- ordered Mg0.5Cd0.5S in Cm, No. 8: GGA-PBEsol volume per atom 23.6 Å³ per atom
- LaIn2 in Fd-3m, No. 227: OFR2 volume per atom 26.5 Å³ per atom
- Mg2In2Se3Te2 in P-3m1: LDA volume per atom 26.9 Å³ per atom
- strontium metaborate (SrB2O4) in Cccm, No. 66: r²SCAN volume per atom 10.7 Å³ per atom; vs lab value: SrB2O4 (Pbcn): volume = 12.26 Å³/atom (293 K, diffraction)